In₅Ga₃Se₈ (#156), uniaxial strain ∥ [112̄0]: +2%; r2SCAN+D3(BJ); calculated electronic band gap 0.74 eV
HfPdNiAl (#187); DFT (PBEsol); reflectivity at 589 nm 41.15 %; 589 nm refractive index 3.272; absorption index k at 589 nm 1.997; 193 nm refractive index 1.551; absorption index k at 193 nm 1.965
Mo₂VSi₂ (#127), +1.2% biaxial strain parallel to (001); r2SCAN meta-GGA; volume 14.0 A^3/atom
SnGe₅SeTe₅ (#8), uniaxial strain ∥ [001]: +1.5%; HSE06 hybrid DFT; calculated electronic band gap 0.69 eV
VFeNi₄ (#65); r2SCAN-L (remark: doubtful); net spin moment 0.00 μB per atom
Ag3NbSeTe3 (Ima2); HSE06 hybrid DFT; theoretical density 5.492 g/cm3; mean nearest-neighbour distance 2.623 Å; lattice parameter a 8.953 Å; b-axis lattice constant 9.231 Å; cell parameter along the c axis 12.85 Å
Be₂SnGePAs₃ (#1); r2SCAN meta-GGA; hole effective mass (harmonic mean over directions) 0.219 m_0
beta-oxygen (O); vdW-DF-C09; volume 14.8 A^3/atom
CsCaBiBr6 (P-31c); HSE06 hybrid DFT; theoretical density 3.613 g/cm3; mean nearest-neighbour distance 2.967 Å; lattice parameter a 7.533 Å; cell parameter along the c axis 16.11 Å
FeNi₂Ga (#225), parallel spin configuration; r2SCAN meta-GGA; calculated electronic band gap 0.00 eV
Ga₂AlPAs₂ (#44); AK13; electron band mass 0.25 m_0
Li3NbO4 (I-42m); DFT (PBEsol); theoretical density 3.261 g/cm3; mean nearest-neighbour distance 1.899 Å; lattice parameter a 4.507 Å; cell parameter along the c axis 8.910 Å; average nearest-neighbor distance at the 4-coordinate Nb site 1.853 Å
LaPd6Pb (P4/mmm); r2SCAN meta-GGA; theoretical density 11.48 g/cm3; mean nearest-neighbour distance 2.891 Å; lattice parameter a 4.169 Å; cell parameter along the c axis 8.192 Å; average nearest-neighbor distance at the 12-coordinate Pb site 2.897 Å
ScPdSb₂ (#129); PBEsol+D3(BJ); average DOS within approximately ±0.4 eV of the Fermi level 0.575 states/eV per atom; highest zone-center phonon frequency of the computed cell 202.2 cm^-1
Hf₃NbRh₁₂ (#229), 4 GPa; DFT (PBEsol); average DOS within approximately ±0.4 eV of the Fermi level 0.804 states/eV per atom
cobalt dichloride (#164); rev-vdW-DF2; volume 19.8 A^3/atom [measured: CoCl2 (R-3m): volume = 21.09 Å³/atom (diffraction)]
Sr₂Fe₃O₅ (#65); r2SCAN meta-GGA; theoretical density 5.107 g/cm3; mean nearest-neighbour distance 2.100 Å; lattice parameter a 3.977 Å; b-axis lattice constant 19.70 Å; cell parameter along the c axis 3.509 Å; average nearest-neighbor distance at the 4-coordinate Fe site 1.979 Å
Nb₄CrFeB₄ (#83); r2SCAN meta-GGA (remark: doubtful: it includes the strain energy of another functional's geometry); formation energy from the elements -0.65 eV per atom
NbNO2F6 (C2/m), at 0.5 GPa; DD-RSH-CAM; calculated electronic band gap 10.09 eV
HfZrTiS₆ (#8); rev-vdW-DF2; volume 21.1 A^3/atom
Mg₂HfBiO₆ (#146); rMS-RPBEl; volume 12.3 A^3/atom
Ta5Mo (Cmmm), at 16 GPa; DFT-LDA; average DOS within approximately ±0.2 eV of the Fermi level 1.069 states/eV per atom
Ti5Te4 (I4/m), +1.6% biaxial strain in the (100) plane; r2SCAN meta-GGA; calculated electronic band gap 0.00 eV
D03 triiron aluminide, -2% biaxial strain parallel to (111); PET-OMat-S (machine-learned potential); volume 11.3 A^3/atom
NaCaLaBr₆ (#143); r2SCAN meta-GGA; K0 35 GPa
KLi₃S₂ (#166); vdW-DF-C09; electron band mass 0.38 m_0
Cs₂Eu₂PAs (#99); MACE-MPA-0 (machine-learned potential); K0 20 GPa
SrCa₂YTe₄ (#10); r2SCAN meta-GGA; lattice parameter a 7.811 Å; b-axis lattice constant 4.498 Å; cell parameter along the c axis 7.850 Å; theoretical density 4.894 g/cm3; mean nearest-neighbour distance 3.164 Å; angle between the a and c axes of the conventional cell 109.3 deg
Ce₂MnCuSi₄ (#38); DFT (PBEsol); formation energy from the elements -0.59 eV per atom
CuAg₂VS₃Se (#8); DFT (PBEsol) (remark: doubtful); static dielectric constant ε0 7.3
Ta₃NbFe₄Co₄Ga₄ (#215), -3% biaxial strain parallel to (111); r2SCAN meta-GGA; average DOS within approximately ±0.4 eV of the Fermi level 0.455 states/eV per atom; spin polarisation in the vicinity of the Fermi level 75.87 %; largest single-site spin moment (m_max) 0.711 μ_B
In₂S₂Te (#160); rev-vdW-DF2; C33 38.29 GPa; C44 9.59 GPa; polycrystalline Poisson's ratio ν (Hill average) 0.343